{"formula": "PtHfS₄ (platinum hafnium sulfide)", "sg": "P3̄m1, No. 164", "xc": "r²SCAN+rVV10", "bulk elastic modulus [GPa]": 44}
{"formula": "intermetallic Gd₂MnAl₃", "sg": "R3̄m, No. 166", "xc": "r²SCAN", "bulk elastic modulus [GPa]": 74}
{"formula": "In3TeS2Cl3", "sg": "Cmc21", "xc": "r²SCAN+rVV10", "bulk elastic modulus [GPa]": 21}
{"formula": "Sc₃As₂S", "sg": "P6₃/mmc, No. 194", "xc": "r²SCAN", "bulk elastic modulus [GPa]": 94}
{"formula": "Ba₂Ta₅O₉ (barium tantalum oxide)", "sg": "P4/mmm, No. 123", "xc": "r²SCAN", "bulk elastic modulus [GPa]": 208}
{"formula": "Co₃BeSi₄ (cobalt beryllium silicide)", "sg": "Immm, No. 71", "xc": "r²SCAN", "bulk elastic modulus [GPa]": 200}
{"formula": "Cu₂Be₃Te₄ (copper beryllium telluride)", "sg": "Pm, No. 6", "xc": "r²SCAN+rVV10", "bulk elastic modulus [GPa]": 62}
{"formula": "stillwellite-type LaSiBO₅", "sg": "P3₁, No. 144", "xc": "r²SCAN", "bulk elastic modulus [GPa]": 149}
{"formula": "Sc2MgTiB4N2", "sg": "R-3m", "xc": "r²SCAN", "bulk elastic modulus [GPa]": 187}
{"formula": "CaCuO₂ (calcium copper oxide)", "sg": "Cmcm, No. 63", "xc": "r²SCAN+U", "bulk elastic modulus [GPa]": 116, "experiment": "CaCuO2 (P4/mmm): bulk modulus 96 GPa"}
{"formula": "intermetallic IrBe₂", "sg": "I4/mmm, No. 139", "xc": "r²SCAN", "bulk elastic modulus [GPa]": 212}
{"formula": "Zr4BeB3N2", "sg": "R3m", "xc": "r²SCAN", "bulk elastic modulus [GPa]": 229}
{"formula": "Ta₄WGa₃C (tantalum tungsten gallium carbide)", "sg": "P6₃22, No. 182", "xc": "r²SCAN", "bulk elastic modulus [GPa]": 219}
{"formula": "Zr₃GeO", "sg": "Cmcm, No. 63", "xc": "r²SCAN", "bulk elastic modulus [GPa]": 159}
{"formula": "Na₇Ge₃Se₇", "sg": "P1̄, No. 2", "xc": "r²SCAN+rVV10", "bulk elastic modulus [GPa]": 27}
{"formula": "Ti5ZnB4N", "sg": "Pmmm", "xc": "r²SCAN", "bulk elastic modulus [GPa]": 206}
{"formula": "ScWN3", "sg": "R-3", "xc": "r²SCAN", "bulk elastic modulus [GPa]": 217}
{"formula": "MnGeAs2", "sg": "I-42d", "xc": "r²SCAN+rVV10", "bulk elastic modulus [GPa]": 65}
{"formula": "Ti3P2Se", "sg": "P63/mmc", "xc": "r²SCAN", "bulk elastic modulus [GPa]": 129}
{"formula": "La₃MnN₅ (lanthanum manganese nitride)", "sg": "I4/mcm, No. 140", "xc": "r²SCAN", "bulk elastic modulus [GPa]": 137}
{"formula": "BeSiN₂", "sg": "P4̄2c, No. 112", "xc": "r²SCAN", "bulk elastic modulus [GPa]": 243}
{"formula": "CuTcO₄ (copper technetium oxide)", "sg": "P3₁21, No. 152", "xc": "r²SCAN+U", "bulk elastic modulus [GPa]": 8}
{"formula": "MgHf2N3", "sg": "Pnma", "xc": "r²SCAN", "bulk elastic modulus [GPa]": 243}
{"formula": "Ni₂CrWO₈ (nickel chromium tungsten oxide)", "sg": "Pmmn, No. 59", "xc": "r²SCAN", "bulk elastic modulus [GPa]": 82}